* clinopyroxene CaMgSi2O6: LDA a 9.653 Å, b-axis length 8.758 Å, c-axis lattice parameter 5.202 Å, angle between the a and c axes 105.75 ° [experimental value: a = 9.747, b = 8.932, c = 5.249 Å (powder XRD, on the paper's own axes)]
* rock-salt NaI: RPBE a 6.704 Å [experimental value: a = 6.473 Å (rocksalt, 298 K)]
* osmium antimonide (OsSb2) (No. 58): vdW-DF3-opt2 a 5.989 Å, b-axis length 6.737 Å, c-axis lattice parameter 3.237 Å [experimental value: a = 5.941, b = 6.687, c = 3.211 Å (diffraction, on the paper's own axes)]
* claudetite (As2O3): r2SCAN0 a 4.566 Å, b-axis length 13.236 Å, c-axis lattice parameter 6.800 Å, angle between the a and c axes 127.90 ° [experimental value: a = 4.546, b = 13.001 Å (X-ray diffraction, on the paper's own axes)]
* cesium dysprosium zinc telluride (CsDyZnTe3) (No. 63): HSEsol a 4.361 Å, b-axis length 16.830 Å, c-axis lattice parameter 11.532 Å [experimental value: a = 4.384, b = 16.709, c = 11.619 Å (153 K, diffraction, on the paper's own axes)]
* alpha-quartz-type GaAsO4 (No. 152): AM05 a 5.076 Å, c-axis lattice parameter 11.517 Å [experimental value: a = 4.997, c = 11.386 Å (experimental value quoted from Cambon et al.)]
* LuFeO3 orthoferrite: RPBE a 5.635 Å, b-axis length 7.748 Å, c-axis lattice parameter 5.268 Å [experimental value: a = 5.215, b = 5.554, c = 7.564 Å (orthorhombic perovskite, Pbnm setting, powder XRD, on the paper's own axes)]
* zabuyelite (Li2CO3) (No. 15): LDA a 8.302 Å, b-axis length 4.915 Å, c-axis lattice parameter 5.907 Å, angle between the a and c axes 116.07 ° [experimental value: a = 8.361, b = 4.977, c = 6.196 Å (298 K, neutron powder diffraction, on the paper's own axes)]
* NiSO4 (No. 63): revTPSS a 5.175 Å, b-axis length 7.891 Å, c-axis lattice parameter 6.327 Å [experimental value: a = 5.155, b = 7.842, c = 6.338 Å (diffraction, on the paper's own axes)]
* orthorhombic Cd2SnO4: PBEsol a 5.571 Å, b-axis length 9.930 Å, c-axis lattice parameter 3.199 Å [experimental value: a = 5.546, b = 9.888, c = 3.193 Å (diffraction, on the paper's own axes)]
* rubidium tin bromide (RbSn2Br5) (No. 140): LDA a 8.090 Å, c-axis lattice parameter 14.168 Å [experimental value: a = 8.433, c = 14.735 Å (tetragonal, (NH4)Pb2Br5 type, 295 K, neutron powder diffraction)]
* CsNbB2O6 (No. 31): HSE06 a 7.559 Å, b-axis length 4.034 Å, c-axis lattice parameter 9.791 Å [experimental value: a = 7.527, b = 3.988, c = 9.717 Å (diffraction, on the paper's own axes)]
* fcc Au: LAK a 4.254 Å [experimental value: a = 4.079 Å (fcc, 298 K, X-ray diffraction)]
* barium thulium zinc oxide (BaTm2ZnO5) (No. 62): PBEsol a 12.102 Å, b-axis length 5.609 Å, c-axis lattice parameter 6.934 Å [experimental value: a = 12.255, b = 5.678, c = 7.019 Å (diffraction, on the paper's own axes)]
* TmNi2B2C (No. 139): revTPSS a 3.459 Å, c-axis lattice parameter 10.418 Å [experimental value: a = 3.487, c = 10.586 Å (295 K, neutron diffraction)]
* cesium mercury tin selenide (Cs2HgSn3Se8) (No. 19): r2SCAN a 8.057 Å, b-axis length 13.086 Å, c-axis lattice parameter 18.770 Å [experimental value: a = 7.92, b = 12.666, c = 18.538 Å (293 K, diffraction, on the paper's own axes)]
* PbBrF (No. 129): PBEsol a 4.146 Å, c-axis lattice parameter 7.557 Å [experimental value: a = 4.18, c = 7.59 Å]
* titanium chloride (TiCl4) (No. 14): B3LYP (remark: it relaxed far from the starting structure) a 16.236 Å, b-axis length 10.707 Å, c-axis lattice parameter 16.261 Å, angle between the a and c axes 102.09 °
* orthorhombic SiSe2: r2SCANh a 6.223 Å, b-axis length 10.059 Å, c-axis lattice parameter 5.867 Å [experimental value: a = 5.998, b = 9.669, c = 5.851 Å (diffraction, on the paper's own axes)]
* Ba4B11O20F (Cmc21): revTPSS a 18.951 Å, b-axis length 10.763 Å, c-axis lattice parameter 8.683 Å [experimental value: a = 18.811, b = 10.715, c = 8.603 Å (296 K, diffraction, on the paper's own axes)]
* BaCuTeF (P4/nmm): r2SCAN-L a 4.425 Å, c-axis lattice parameter 9.403 Å [experimental value: a = 4.43, c = 9.371 Å (cell quoted from ICSD entry 245624)]
* red bronze KMo3O9 (No. 12): MS2 a 14.826 Å, b-axis length 7.672 Å, c-axis lattice parameter 6.388 Å, angle between the a and c axes 92.55 °
* potassium indium selenide (KInSe2) (No. 15): RPBE a 11.949 Å, b-axis length 11.928 Å, c-axis lattice parameter 16.399 Å, angle between the a and c axes 100.38 °
* garnet-type Co3Al2Si3O12: MS2 a 11.429 Å [experimental value: a = 11.46 Å (diffraction)]